DFT results

Crystal, Space group, System, Theory, Volume [Å³ per atom], experiment
Ni2B, #140, +1.2% uniaxial strain along [001], PBEsol, 9, unstrained Ni2B (I4/mcm): volume = 8.82 Å³/atom (diffraction)